DFT results

Formula & Symmetry & measured & Functional & Result \\
\hline
LuAu$_{2}$ & #139 & a = 3.623, c = 8.875 Å (MoSi2 type) & revPBE & a 3.713 Å; lattice constant c 9.043 Å \\
NaNO2 & Imm2 & a = 3.642, b = 5.375, c = 5.653 Å (diffraction, on the paper's own axes) & B3LYP & a 3.607 Å; length of lattice vector b 5.415 Å; lattice constant c 5.596 Å \\
BaV$_{2}$O$_{5}$(SeO$_{3}$) & #62 & a = 13.929, b = 5.379, c = 8.985 Å (296 K, diffraction, on the paper's own axes) & LDA & a 13.581 Å; length of lattice vector b 5.303 Å; lattice constant c 8.723 Å \\
BaNiF$_{4}$ & #36 & a = 4.159, b = 14.492, c = 5.808 Å (296 K, diffraction, on the paper's own axes) & revPBE & a 4.237 Å; length of lattice vector b 15.151 Å; lattice constant c 5.946 Å \\